DFT results

Formula  Symmetry  System  Functional  Remark  Result  expt.
HfAg2Au  I4/mmm  on the lattice of TiAg2Au  HSE06 hybrid DFT  doubtful: it relaxed to a cell whose proportions differ from the given one's by over 8%; without LO-TO splitting  highest Γ-point phonon frequency 168 cm⁻¹  -
trigonal HgZn3Se4  P3m1  -  r2SCAN meta-GGA  -  formation energy -0.67 eV/atom  -
orthorhombic TaMoAu2  Pmmm  -  HSE06 hybrid DFT  doubtful: it includes the strain energy of another functional's geometry  formation energy 0.16 eV/atom  -
MgBiO3  R-3  -1% biaxial strain in the (10-10) plane  HSE06 hybrid DFT  -  c 14.81 angstrom; ρ_calc 7.102 g/cm^3; mean distance to the closest neighbouring atom 2.059 angstrom; shortest Bi–X distance (X in the first shell) 2.090 angstrom; distance from Bi to its farthest first-shell neighbor 2.343 angstrom; ε_⊥ (normal to the (10-10) plane) 0.754 %  -
cubic TiAg2Al  Fm-3m  -  PET-OMAD-S (machine-learned potential)  -  compression modulus 118 GPa  -
rhombohedral Ti3Mo2Si2C7  R3m  -2.25% biaxial strain in the (0001) plane  SevenNet-0 (machine-learned potential)  -  energy relative to the unstrained structure 8.051 meV/atom; average in-plane stress (tensile positive) -4.873 GPa  -
half-Heusler GdPdSb  -  -  PET-OMat-S (machine-learned potential)  -  average volume per atom 24.5 Å³ per atom  -
orthorhombic Hg3BeSe2Te2  Pmm2  -  HSEsol  -  theoretical minimum direct energy gap 0.484 eV  -
monoclinic La6As2SbBi2P  C2/m  -  HSE06 hybrid DFT  -  average volume per atom 32.3 Å³ per atom  -
half-Heusler LiZnAs  F-43m  at 1.5 GPa  PBEsol on HSE06 bands + SOC  -  electron mobility (directional average, 300 K) 250.5 cm2/V·s; isotropically averaged hole mobility (T = 300 K) 227.7 cm2/V·s  LiZnAs (F-43m): hole mobility = 30 cm²/(V s) (1e+17 carriers per cm³, 295 K, Hall mobility, Hall effect); LiZnAs (F-43m) at ambient pressure: electron mobility = 4.8 cm²/(V s)
hexagonal TaWS4  P-6m2  -  r2SCAN+rVV10  -  theoretical bandgap energy 0.00 eV  -
GeSi2  P-3m1  -3% biaxial strain in the (0001) plane  r2SCAN meta-GGA  -  minimum optical phonon frequency ω_min at the Γ point (imaginary modes negative) 81.22 cm⁻¹; mean κ_lat (T = 300 K) 81.39 W/(m K); lattice thermal conductivity perpendicular to the c axis at room temperature 89.61 W/(m K); lattice thermal conductivity parallel to c (300 K) 64.95 W/(m K); isotopically pure lattice thermal conductivity κ_pure at room temperature, averaged over x, y and z 95.50 W/(m K)  -
Cd5S2Se3  R3m  -1% biaxial strain in the (0001) plane  PET-OMat-S (machine-learned potential)  -  average volume per atom 28.0 Å³ per atom  -
monoclinic BaAuBSe3  C2/m  at 6 GPa  DFT-LDA  -  theoretical bandgap energy 0.35 eV  -
tetragonal CeCuOS  P4/nmm  -  DFT-LDA  -  electronic density of states near the Fermi level (within about 0.2 eV) 1.794 states/eV per atom; near-E_F spin polarization 92.49 %; largest atomic spin magnetic moment 0.839 μB  -
SiSn  P3m1  +2.4% biaxial strain in the (10-10) plane, other dimensions held  HISS  -  theoretical bandgap energy 0.00 eV  -